Calculated properties

formula	space group	system	observed	theory	remark	volume [Å³ per atom]
KScZr2O6	P4/mmm	-	-	optB88-vdW	-	13.7
Sr2ZrTaO6	P4/mmm	-	-	DFT-PBEsol	-	13.5
D019 Ti3Ga	P63/mmc	-	volume 16.54 Å³/atom (diffraction)	r2SCAN+rVV10	-	16.0
CdHgZnTe3	P3m1	-	-	Stillinger-Weber (force field)	-	31.9
CaCl2	Fm-3m	+1% equibiaxial strain in (001)	unstrained CaCl2 (Pnnm): volume 28.09 Å³/atom (diffraction)	AM05	-	25.3
Ni3Sb	Pm-3m	-	Ni3Sb (Pmmn): volume 13.02 Å³/atom (diffraction)	DFT-PBEsol	-	12.5
Ga2Al2GeO8	C2/m	-	-	DFT-PBE	-	10.9
ZnSiN2	R3m	-	-	r2SCAN+rVV10	-	10.4
K2PtH6	Fm-3m	-	-	MACE-MPA-0 (machine-learned potential)	-	15.0
Ti2InN	P6_3/mmc	-	-	DFT (LDA)	-	13.6
ZrGeSi4N8	Pm	-1.2% equibiaxial strain in (001)	-	DFT-PBE	-	11.8
Cr3Si	Fm-3m	-	Cr3Si (Pm-3n): volume 11.81 Å³/atom (diffraction)	DFT-r2SCAN	doubtful	12.1
MgZrO3	Cm	-2.4% equibiaxial strain in (001)	-	DFT-PBE	-	12.0
D022 NbAl3	I4/mmm	+3.6% uniaxial strain along [001]	-	PW91	-	16.5
CdHgZn2S4	P3m1	P3m1 chemical order, 40% hetero-pairs	-	DFT-PBEsol	-	22.0
TiSiC2	P3m1	+2% biaxial strain in the (0001) plane	-	DFT (LDA)	-	11.3
W4S7Se	P3m1	uniaxial strain ∥ [1-100]: +2.4%	-	GFN1-xTB (tight binding)	-	17.5
VW2Si6	Fmmm	-	-	DFT-PBE	-	13.5
NaMgAs	P4/nmm	-	volume 23.26 Å³/atom (diffraction)	DFT-PBEsol	-	22.8
6H-CsMnF3	-	-	-	PBE+U	-	17.8
RuPdZnPb	P4mm	+1.6% biaxial strain in the (001) plane	-	DFT-PBE	-	17.4
PbGe2Te3	P-3m1	+0.5% equibiaxial strain in (0001)	-	DFT-PBEsol	-	28.4
LiInO2	Cmmm	-	-	DFT-PBEsol	-	13.5
RhCoAl2	P4/mmm	-	-	DFT-PBE	-	12.6